| Crystal | Space group | System | Functional | Remark | Result | measured |
|---|---|---|---|---|---|---|
| Mn-Co-In compound Mn2CoIn | #216 | +3.6% biaxial strain in the (001) plane | WC | doubtful | net magnetic moment μ 0.4 μB/atom | unstrained Mn2CoIn (F-43m): saturation moment per atom = 0.475 μB (polycrystal, 5 K, SQUID) |
| Fr3HF2 | P-3m1 | - | r²SCAN | - | heat of formation -1.9 eV atom⁻¹ | - |
| ScVTa2O8 | P2 | - | mBEEF | - | net magnetic moment μ 0.2 μB/atom | - |
| La-Ag-Zn-Cu compound La10Ag8ZnCu | #139 | - | r²SCAN | - | cell volume per atom 27 Å³ per atom | - |
| Y-Zn-Al compound YZnAl4 | #216 | - | r²SCAN | - | calculated bandgap energy 0.0 eV | - |
| beta-Li3N | - | - | HSE06+BSE | - | 589 nm refractive index with excitonic contributions included 2.584 | Li3N (P6/mmm): refractive index = 2.12 (at 589 nm) |
| CaHfN2O8 | P-3 | - | DD-r2SCANH | - | calculated smallest valence-to-conduction band gap at the same k-point 7.031 eV | - |
| ZnCd2S2Se | #36 | - | LDA | - | me* 0.11 m_0 | - |
| Ti2PdNiSi4 | Pm | - | r²SCAN | - | D(E) averaged from about 0.2 eV below to about 0.2 eV above EF 0.553 states/eV per atom | - |
| W-Ni-Al compound WNi4Al3 | #139 | +2% uniaxial strain along [001] | LDA | - | D(E) averaged from about 0.2 eV below to about 0.2 eV above EF 0.566 states/eV per atom | - |
| HfCl4 | P2/c | +2% biaxial strain in the (001) plane | rVV10 | - | cell volume per atom 27 Å³ per atom | unstrained HfCl4 (P2/c): volume = 27.35 Å³/atom (diffraction) |
| K-Cu-Bi compound KCu4Bi3 | #123 | - | r²SCAN | - | heat of formation 0.1 eV atom⁻¹ | - |
| RuAuP | F-43m | - | PET-OMat-S (machine-learned potential) | - | isotropic aggregate VP 4.403 km s⁻¹; isotropic aggregate VS 1.817 km s⁻¹; Debye characteristic temperature from elastic data 244.3 K | - |
| PbHg4S5 (lead mercury sulfide) | #119 | - | HSE06 | - | mass density 6.984 g/cm3; mean nearest-neighbour distance 2.601 angstrom; a-axis length 4.266 angstrom; c-axis length 30.56 angstrom; avg. NN distance at the S site (4 neighbors) 2.627 angstrom | - |
| Cu-Fe compound Cu7Fe | #225 | - | PBEsol+SOC | not the ground state | D(E) averaged from about 0.2 eV below to about 0.2 eV above EF 0.903 states/eV per atom; highest spin moment of any atom 2.450 Bohr magnetons; maximum magnitude of the site-projected orbital moment 0.117 Bohr magnetons | - |
| 3R-MoS2 | - | +1.5% shear strain between [1-100] and [0001] | r2SCAN+rVV10 | doubtful | me* 0.63 m_0 | MoS2 (P63/mmc): electron mass = 0.85 m_e (approximate, electron-doped surface layer, density of order 1e13 cm-2, ARPES) |
| HfVRuNi | P4mm | on the lattice of HfTiRuNi | PBEsol | - | calculated bandgap energy 0.0 eV | - |
| AsS | #15 | at 1.5 GPa | CHGNet 0.3.0+D3(BJ) (machine-learned potential) | doubtful: it relaxed to a cell whose proportions differ from the given one's by over 8% | cell volume per atom 20 Å³ per atom | AsS (C2/c) at ambient pressure: volume = 25.08 Å³/atom (diffraction) |
| AgCuAl2S4 (silver copper aluminum sulfide) | #121 | - | PBEsol | - | cell volume per atom 19 Å³ per atom | - |
| Bi2O2ClBr | - | sheet, +1% biaxial strain in its plane | LDA | without LO-TO splitting | highest optical phonon frequency at Γ 514 1/cm | - |
| C3F6 | #2 | at 1 GPa | LDA | - | calculated smallest valence-to-conduction band gap at the same k-point 4.877 eV | - |
| IrSeBr | #59 | - | rVV10 | - | cell volume per atom 24 Å³ per atom | - |
| CdHgZn2Te4 (cadmium mercury zinc telluride) | #25 | Pm order with 62% unlike pairs | PBEsol | - | calculated bandgap energy 0.4 eV | - |
| Pt2NbSSe5 | #156 | - | r2SCAN+D3(BJ) | - | heat of formation -0.6 eV atom⁻¹ | - |
| C6F8O4 | P-1 | +3% uniaxial strain along [100] | HSE06+D3 | - | cell volume per atom 13 Å³ per atom | - |
| TiVB6 | Cm | - | r²SCAN | - | avg. NN distance at the Ti site (12 neighbors) 2.298 angstrom | - |
| AgCu2GaS4 (silver copper gallium sulfide) | #31 | - | r²SCAN | - | D(E) averaged from about 0.4 eV below to about 0.4 eV above EF 0.660 states/eV per atom | - |
| MgTiCl6 (magnesium titanium chloride) | #143 | - | mBEEF | doubtful: it includes the strain energy of another functional's geometry | energy relative to the ordered R-3 structure 19.11 meV/atom | - |
| Sn3PbO8 (tin lead oxide) | #6 | -2% biaxial strain in the (001) plane | PBEsol | - | photon energy at which the absorption coefficient reaches 10 μm⁻¹ 2.487 eV; R(589 nm) 18.88 %; index of refraction at 589 nm 2.487; extinction coefficient k at 589 nm 0.321; index of refraction at 193 nm 2.214; extinction coefficient k at 193 nm 0.545 | - |
| CuInSe2 (copper indium selenide) | #12 | - | r²SCAN | doubtful: it includes the strain energy of another functional's geometry | energy relative to the ordered R-3m structure 3.014 meV/atom | - |
| In2CdSiO6 | #146 | R3 order with 65% unlike pairs | SevenNet-0 (machine-learned potential) | - | cell volume per atom 12 Å³ per atom | - |
| SrH2F4 | Fddd | - | PET-MAD-S 1.6 (machine-learned potential) | - | bulk modulus B 50 GPa | - |